tetra-auricupride (AuCu); MACE-MPA-0 (machine-learned potential); volume: 15.1 Å³/atom; vs experimental value: volume = 14.39 Å³/atom (diffraction)
NbTaW2 (space group Cmm2); DFT (PBEsol); density: 16.13 g/cm³; mean distance to the nearest neighbour: 2.728 Å; lattice constant a: 3.194 Å; lattice constant b: 4.563 Å; lattice constant c: 9.064 Å; mean distance from the Nb site to its 14 nearest neighbours: 2.987 Å
In2NSb (space group No. 115); DFT (r2SCAN); density of states within about 0.2 eV of the Fermi level: 0.406 states/eV per atom; mean Fermi velocity: 4.703 10⁵ m/s
stishovite (SiO2) (space group P42/mnm), -1% uniaxial strain along [110]; DFT (PBEsol); lattice constant a: 4.174 Å; lattice constant c: 2.687 Å; density: 4.262 g/cm³; mean distance to the nearest neighbour: 1.767 Å; shortest distance from Si to its first shell of neighbours: 1.764 Å; longest distance from Si to its first shell of neighbours: 1.812 Å; vs experimental value: unstrained SiO2 (stishovite, P42/mnm): a = 4.18, c = 2.65 Å (298 K), density = 4.3 g/cm³
In2NAs (space group No. 115); DFT (r2SCAN); lattice constant a: 3.928 Å; lattice constant c: 5.537 Å; density: 6.194 g/cm³; mean distance to the nearest neighbour: 2.334 Å
antifluorite lithium sulfide (space group No. 225), -1.5% biaxial strain parallel to (110); DFT (PBEsol) (remark: doubtful); volume: 14.7 Å³/atom; vs experimental value: unstrained Li2S (Fm-3m): volume = 15.62 Å³/atom (diffraction)
ordered Sc0.5Ga0.5N (space group No. 156); DFT (PBEsol); lowest optical phonon at the zone centre (negative if imaginary): 145.9 cm⁻¹; mean lattice thermal conductivity at 300 K: 46.92 W/(m K); lattice thermal conductivity across the c axis at 300 K: 51.81 W/(m K); lattice thermal conductivity along the c axis at 300 K: 37.13 W/(m K); mean lattice thermal conductivity at 300 K with a single isotope of each element: 48.27 W/(m K)
normal spinel magnesium orthostannate; PBE+D3 (remark: doubtful); hole mass (harmonic mean over directions): 0.766 m_e